NbNiAs2 (Pnma): theory against experiment

### Volume
| source | value | notes |
|---|---|---|
| PBE | 15.66 Å³/atom | calculated |
| r2SCAN | 15.44 Å³/atom | calculated |
| r²SCAN+rVV10 | 15.3 Å³/atom | calculated |
| lab | 15.42 Å³/atom | diffraction |